{"formula": "InBNAs", "sg": "P3m1", "xc": "MACE-MPA-0 (machine-learned potential)", "cell volume per atom [A^3/atom]": 16}
{"formula": "wurtzite InN", "sg": "P63mc", "case": "-2.4% biaxial strain in the (11-20) plane", "xc": "WC", "cell volume per atom [A^3/atom]": 15, "experiment": "unstrained InN (P63mc): volume = 15.39 Å³/atom (diffraction)"}
{"formula": "orthorhombic ordered Pb2MgSe2Te0.5S0.5", "sg": "Amm2", "xc": "MACE-MPA-0 (machine-learned potential)", "cell volume per atom [A^3/atom]": 28}
{"formula": "tetragonal Ga4NPAs2", "sg": "I-4", "xc": "DFT-PBEsol", "cell volume per atom [A^3/atom]": 19}
{"formula": "BeSO4", "sg": "F-43m", "xc": "MACE-MPA-0 (machine-learned potential)", "cell volume per atom [A^3/atom]": 15, "experiment": "BeSO4 (I-4): volume = 11.59 Å³/atom (diffraction)"}
{"formula": "monoclinic ordered LiGa0.5Al0.5O2", "sg": "P2/m", "case": "pressurized to 7.5 GPa", "xc": "DFT-PBE", "cell volume per atom [A^3/atom]": 8}
{"formula": "InFeO3", "sg": "P63/mmc", "case": "-3% biaxial strain in the (0001) plane", "xc": "PET-OMat-S (machine-learned potential)", "cell volume per atom [A^3/atom]": 12, "experiment": "unstrained InFeO3 (P63/mmc): volume = 11.67 Å³/atom (296 K, diffraction)"}
{"formula": "trigonal ordered Nb0.5Ta0.5SSe", "sg": "P3m1", "case": "(0001) biaxial strain, ε = -3%", "xc": "PBE+D3(BJ)", "cell volume per atom [A^3/atom]": 19}
{"formula": "InGa4As5", "sg": "R3m", "xc": "PET-OMat-S (machine-learned potential)", "cell volume per atom [A^3/atom]": 25}
{"formula": "trigonal ordered MoS1.5Se0.5", "sg": "P3m1", "case": "pressurized to 1.5 GPa", "xc": "GFN1-xTB (tight binding)", "remark": "doubtful: it relaxed to a cell whose proportions differ from the given one's by over 8%", "cell volume per atom [A^3/atom]": 18}
{"formula": "tetragonal VLiO2", "sg": "P4/mmm", "xc": "LDA+U", "remark": "not the ground state; doubtful", "cell volume per atom [A^3/atom]": 8}
{"formula": "ScAgO3", "sg": "P63cm", "xc": "PET-OMAD-S (machine-learned potential)", "cell volume per atom [A^3/atom]": 12}